Simulation summary

When Pt3Te2Se4 [C2/m] is calculated with a Pourbaix diagram, the fraction of atoms, not counting oxygen and hydrogen, that pass into solution or the gas phase at pH 1 and a potential of 0.8 V is 67 %, the V(O-containing solid products)/V(parent) at pH 1, E = 0.8 V is 0.0 and the aqueous decomposition free energy ΔG_pbx at 0.8 V and pH 1 is 0.34 eV per atom.
We ran a Pourbaix diagram (r²SCAN, with tabulated energies of ions and oxides) on Pt5SbTe4 [R3m] and found that its fraction of atoms, not counting oxygen and hydrogen, that pass into solution or the gas phase at pH 1 and a potential of 0.8 V is 40 %, its V(O-containing solid products)/V(parent) at pH 1, E = 0.8 V is 0.2 and its aqueous decomposition free energy ΔG_pbx at 0.8 V and pH 1 is 0.47 eV per atom.
When Nd3Pt7Sb4 [C2/m, monoclinic] is calculated with a Pourbaix diagram (r²SCAN, with tabulated energies of ions and oxides), the fraction of atoms, not counting oxygen and hydrogen, that pass into solution or the gas phase at pH 1 and a potential of 0.8 V is 21 %, the V(O-containing solid products)/V(parent) at pH 1, E = 0.8 V is 0.5 and the aqueous decomposition free energy ΔG_pbx at 0.8 V and pH 1 is 1.76 eV per atom.
When Pt2SbTe2 [P63/mmc, hexagonal] is calculated with a Pourbaix diagram (r²SCAN, with tabulated energies of ions and oxides), the fraction of atoms, not counting oxygen and hydrogen, that pass into solution or the gas phase at pH 1 and a potential of 0.8 V is 40 %, the V(O-containing solid products)/V(parent) at pH 1, E = 0.8 V is 0.3 and the aqueous decomposition free energy ΔG_pbx at 0.8 V and pH 1 is 0.62 eV per atom.